DFT results

a learned potential, on slabs that it relaxed and DFT didn't run on Eu₂O₂S (No. 164), face: (0 0 1) finished: weighted surface energy ⟨γ⟩ from the Wulff construction (slabs optimised with an ML potential, not with DFT) = 0.84 J m⁻², fractional contribution of the dominant facet family to the Wulff surface area, using MLFF-relaxed rather than DFT-relaxed slabs = 90 %, equilibrium crystal shape (ECS) flatness (slabs relaxed by ML potential, not DFT) = 1, elongation of the equilibrium crystal shape from slabs relaxed with a machine-learned potential rather than DFT = 1.13, sphericity of the equilibrium crystal shape from slabs relaxed with a machine-learning potential rather than DFT = 0.83, proportion of the equilibrium habit covered by {001} faces, based on MLP-relaxed slabs without DFT re-relaxation = 10 %
PBE run on Σ5(210) boundary in aluminum decorated with hydrogen and scandium finished: grain boundary energy per unit area = 0.044 J m⁻², segregation energy E_seg = -0.561 eV per solute, ΔE_seg of the most weakly bound solute = -0.606 eV, grain boundary excess volume per unit area = 1.09 Å
r2SCAN run on As₂KNi₂ (No. 12) finished: atomic volume = 20.5 Å³/atom
r2SCAN run on alpha-CdO₄S (No. 31) finished: atomic volume = 12.2 Å³/atom [measured: volume = 12.12 Å³/atom (diffraction)]
r2SCAN run on Al₃Cu₂ (No. 164), (11-20) facet finished: electron work function = 4.56 eV
r2SCAN run on Pb7Ge2Te10 (R-3m), (0001) surface finished: surface energy γ = 0.10 J m⁻²
r2SCAN+rVV10 run on PbPd₃ (No. 221), (111) facet finished: electron work function = 4.61 eV
HSE06+D3 run on ZrCl2 (R-3m) finished: atomic volume = 20.4 Å³/atom [measured: ZrCl2 (R3m): volume = 21.33 Å³/atom (diffraction)]
r2SCAN+rVV10 run on RhTh (No. 221) finished: crystal density = 12.54 g/cc, signed distance to the hull of all other phases (positive above) = 276 meV per atom, cohesive energy per atom = 6.83 eV/atom, density of states at the Fermi energy = 0.80 per eV per atom
a learned potential, on slabs that it relaxed and DFT didn't run on Ba₂F₆Mg (No. 139) finished: weighted surface energy ⟨γ⟩ from the Wulff construction (slabs optimised with an ML potential, not with DFT) = 0.59 J m⁻², fractional contribution of the dominant facet family to the Wulff surface area, using MLFF-relaxed rather than DFT-relaxed slabs = 83 %, equilibrium crystal shape (ECS) flatness (slabs relaxed by ML potential, not DFT) = 1.02, elongation of the equilibrium crystal shape from slabs relaxed with a machine-learned potential rather than DFT = 1, sphericity of the equilibrium crystal shape from slabs relaxed with a machine-learning potential rather than DFT = 0.90
r2SCAN run on BiCd₂GaO₆ (No. 146) finished: enthalpy of formation = -1.33 eV/atom
VASP (PBE) run on wz-SiC (thickness t = 6 µm, doping N = 1 × 10¹⁶ cm⁻³) (remark: an upper limit) finished: decimal logarithm of the current density due to tunnelling at breakdown = -20 A/cm²
r2SCAN run on Pr2Ni2In (P4/mbm), (201) surface, no spin finished: surface energy γ = 1.00 J m⁻²
Our DFT code (PBEsol) run on Si: the Si(001) surface with 1 As, 2 B and 2 H added, structure 6d59a7 finished: net change in energy since the start = -3.85 eV
r2SCAN+rVV10 run on InTe₂Zr (No. 160) finished: enthalpy of formation = -0.72 eV/atom
Our DFT code (r2SCAN) run on MoS2 with 30% WS2, doped with 10^20.7 cm⁻³ Ta, grown at 800 °C with anion share 1 and 10^−4 bar of hydrogen, annealed at 675 °C (remark: hydrogen from H2 or its compound with the anion, whichever gives it the lower chemical potential; an upper limit) finished: log10 of the number of compensating elementary charges per cm³ = 12
r2SCAN run on Br₂O₅Sc₂Sr₃ (No. 139) finished: high-frequency dielectric constant ε∞ (r2SCAN) = 3.82
r2SCAN run on BaLaPt2Si2 (P21) finished: crystal density = 8.52 g/cc, signed distance to the hull of all other phases (positive above) = 33 meV per atom, cohesive energy per atom = 5.57 eV/atom, density of states at the Fermi energy = 0.42 per eV per atom
r2SCAN+rVV10 run on ClCsO₆Sb₄ (No. 191) finished: net spin moment = 0.00 Bohr magnetons per atom
PBE run on Cu₇Pd (No. 229), (211) facet finished: surface energy γ = 1.37 J m⁻²
an estimate of Ce³⁺'s light (PBEsol ΔSCF and a learned potential's force constants) run on TlCaI3 (Cmcm) finished: Ce(III) luminescence Stokes shift (est.) = 0.19 eV, estimated FWHM of each of the two Ce³⁺ emission bands at 300 K = 168 meV
r2SCAN run on wurtzite-derived N₄WZn₃ finished: crystal density = 7.43 g/cc, signed distance to the hull of all other phases (positive above) = -188 meV per atom, cohesive energy per atom = 4.36 eV/atom
r2SCAN run on AsBO₃Sr₃ (No. 194) finished: atomic volume = 19.6 Å³/atom
r2SCAN+D4 run on α-GeS finished: net spin moment = 0.00 Bohr magnetons per atom
Our DFT code (PBEsol) run on HfO2: the (−111) surface of monoclinic HfO2 with 2 F, 2 N, 1 O and 1 H added, structure 5274f9 finished: net change in energy since the start = -9.14 eV
r2SCAN run on AgSn₂Y (No. 123) finished: net spin moment = 0.00 Bohr magnetons per atom
r2SCAN+rVV10 run on Cu₄KTe₃ (No. 123) finished: atomic volume = 22.6 Å³/atom
r2SCAN+rVV10 run on AsClF₄ (No. 1) finished: atomic volume = 17.9 Å³/atom
PBE run on Cs2Ba5Au11Sn2 (R-3m) finished: enthalpy of formation = -0.63 eV/atom
PBE run on AuCa (No. 63) finished: atomic volume = 25.8 Å³/atom
r2SCAN+rVV10 run on YRhZn (Pnma), (100) surface finished: surface energy γ = 1.63 J m⁻²
PBE run on Ti2Cd (I4/mmm) finished: net spin moment = 0.00 Bohr magnetons per atom